First-principles data

HSE run on ScPtP (Pnma) finished: calculated band gap = 0.00 eV
r²SCAN run on GdNiSb (P6₃/mmc) finished: net moment = 2.38 μB/atom
HSE run on Li₂MgTiO₄ (I4/mmm) finished: calculated band gap = 2.94 eV
GGA-PBE run on CsAlO2 (Fd-3m), no spin finished: volume = 17.3 Å³/atom; vs experimental value: CsAlO2 (Fd-3m): volume 16.60 Å³/atom (diffraction)
r2SCANh run on Th₃PaO₈ (Cmmm) finished: volume = 14.4 Å³/atom
r²SCAN run on K₂AgCuO₄ (Immm) finished: volume = 18.1 Å³/atom
HSE run on Ga₂ZrI₆ (R-3) finished: calculated least direct gap = 1.72 eV
r²SCAN run on sodium lutetium tungstate (Cmm2), spin-paired calculation finished: volume = 12.3 Å³/atom